Computed values

crystal  symmetry  case  experiment  theory  remark  result
Mg6ZnO7  #166  -  -  PBE  -  average volume per atom 10 Å3/atom
Mg5ZnSe6  #65  -  -  HSE06@PBE  -  calculated bandgap 1.5 eV
ferroelectric LiNbO3  -  -0.5% biaxial strain in the (10-10) plane  unstrained LiNbO3 (R3c): smallest direct gap = 4.12 eV (optical absorption)  PBEsol  -  calculated minimum direct band gap 3.483 eV
beta-Si3N4  #176  -0.75% uniaxial strain along [0001]  unstrained Si3N4 (γ, spinel, Fd-3m): band gap = 5.05 eV  PBEsol  -  calculated minimum direct band gap 4.487 eV
Sr2ZnN2  I4/mmm  -  -  PBEsol  -  electron effective mass m* 0.33 m_0
CuAlSe2  #166  -  -  LDA  -  electron effective mass m* 0.34 m_0
ScGaN2O8  #81  -  -  HSE06  -  calculated bandgap 6.0 eV
SnSSe  #156  P3m1 order with 10% unlike pairs  -  PBEsol+D3(BJ)  doubtful: it includes the strain energy of another functional's geometry  energy per atom referenced to the P3m1-ordered phase with 20% unlike pairs -0.140 meV atom⁻¹
HgZnS2  R3m  -  -  PBEsol  -  wavenumber of the lowest-lying optical phonon at the Brillouin zone centre (negative if imaginary) 37.76 cm^-1
Na3AgS2  #72  -0.5% biaxial strain in the (001) plane  -  PBEsol  without LO-TO splitting  highest-frequency Γ mode without LO–TO splitting 323 cm^-1
Li2NiCo3O8  #160  -  -  PBE  -  unit-cell edge length a 5.669 Å; unit cell dimension c 14.11 Å; volumetric mass density 4.787 g/cm3; mean NN distance 1.877 Å; shortest Li nearest-neighbour distance 1.914 Å; distance from Li to its farthest first-shell neighbor 2.034 Å
Sr3InCrO6  R-3c  -  -  r2SCAN  -  calculated gap between occupied and unoccupied bands at the sampled k-points (may overestimate the band gap, reported as 0 below 0.1 eV) 2.20 eV